{"formula": "C14 Laves phase TaFe2", "xc": "rVV10", "magnetic moment [μB per atom]": 0.1}
{"formula": "delafossite cuprous ferrite", "sg": "R-3m", "xc": "BLYP", "remark": "in its own antiferromagnetic order", "magnetic moment [μB per atom]": 0.0, "experimental value": "saturation moment per atom 1.25 μB (delafossite, rhombohedral, powder, in a saturating field, 8 K, pulsed-field magnetization)"}
{"formula": "CuMnO2", "sg": "C2/m", "xc": "r2SCAN+D3", "remark": "in its own antiferromagnetic order", "magnetic moment [μB per atom]": 0.0}
{"formula": "cubic vanadium (V)", "sg": "Im-3m", "xc": "DFT-HSE06", "magnetic moment [μB per atom]": 0.7}
{"formula": "A15 Nb3Ge", "sg": "Pm-3n", "xc": "SCAN", "magnetic moment [μB per atom]": 0.0}
{"formula": "full-Heusler Rh2MnGe", "xc": "DFT-r2SCAN", "magnetic moment [μB per atom]": 1.3, "experimental value": "saturation moment per atom 1.07 μB (L2_1)"}
{"formula": "orthorhombic holmium orthoferrite (HoFeO3)", "sg": "Pnma", "xc": "r2SCAN+D4", "remark": "in its own antiferromagnetic order; 4f moments left out", "magnetic moment [μB per atom]": 0.0, "experimental value": "saturation moment per atom 0.0082 μB (orthoferrite, in a saturating field, weak ferromagnetic moment of canted antiferromagnet)"}
{"formula": "rutile FeF2", "sg": "P42/mnm", "xc": "LAK", "remark": "in its own antiferromagnetic order", "magnetic moment [μB per atom]": 0.0, "experimental value": "FeF2 (amorphous): saturation moment per atom 1.3 μB (film, approximate; saturated at high field, below 21 K, magnetization)"}
{"formula": "dwornikite (NiSO4·H2O)", "xc": "revTPSS", "remark": "in its own antiferromagnetic order", "magnetic moment [μB per atom]": 0.0}
{"formula": "orthorhombic BaFe2Se3", "sg": "Pnma", "xc": "vdW-DF-cx", "remark": "in its own antiferromagnetic order", "magnetic moment [μB per atom]": 0.0}
{"formula": "B2 HfRu", "sg": "Pm-3m", "xc": "r2SCANh", "magnetic moment [μB per atom]": 0.0}
{"formula": "LaOs2", "sg": "P63/mmc", "xc": "DFT-HSE06", "magnetic moment [μB per atom]": 0.1}
{"formula": "orthorhombic rubidium tetrachlorocuprate (Rb2CuCl4)", "sg": "Cmce", "xc": "optB86b-vdW", "remark": "in its own antiferromagnetic order", "magnetic moment [μB per atom]": 0.0}
{"formula": "CsCl-type HfCo", "xc": "AM05", "magnetic moment [μB per atom]": 0.0}
{"formula": "layered LiVO2", "sg": "R-3m", "xc": "revPBE+D3", "remark": "in its own antiferromagnetic order", "magnetic moment [μB per atom]": 0.0}
{"formula": "spinel cadmium chromium sulfide", "sg": "Fd-3m", "xc": "DFT-PBE", "magnetic moment [μB per atom]": 0.9, "experimental value": "saturation moment per atom 0.8286 μB (single crystal, 4.5 K, SQUID magnetometry at 1 T)"}
{"formula": "tetragonal uranium tetraboride (UB4)", "sg": "P4/mbm", "xc": "LAK", "remark": "in its own antiferromagnetic order", "magnetic moment [μB per atom]": 0.0}
{"formula": "kagome Fe3Sn2", "sg": "R-3m", "xc": "HSE06+D3", "magnetic moment [μB per atom]": 1.6, "experimental value": "net moment 1.18 μB/atom (roughly, at 5 K)"}
{"formula": "monoclinic hexavanadium tridecaoxide (V6O13)", "sg": "C2/m", "xc": "r2SCAN+D3", "magnetic moment [μB per atom]": 0.2}
{"formula": "PrNi5", "sg": "P6/mmm", "xc": "revPBE+D3", "remark": "4f moments left out", "magnetic moment [μB per atom]": 0.2}
{"formula": "Heusler Rh2MnSn", "xc": "HSE06+D3", "magnetic moment [μB per atom]": 1.3, "experimental value": "saturation moment per atom 0.775 μB (L21, spontaneous magnetisation at 4.2 or 5 K)"}
{"formula": "orthorhombic heptachromium tricarbide", "xc": "RPBE", "magnetic moment [μB per atom]": 0.0}
{"formula": "Fe2MnSi", "sg": "Fm-3m", "xc": "revPBE", "remark": "in its own antiferromagnetic order", "magnetic moment [μB per atom]": 0.0, "experimental value": "saturation moment per atom 0.525 μB (magnetization)"}
{"formula": "Ti2AlC MAX phase", "xc": "vdW-DF-cx", "magnetic moment [μB per atom]": 0.0}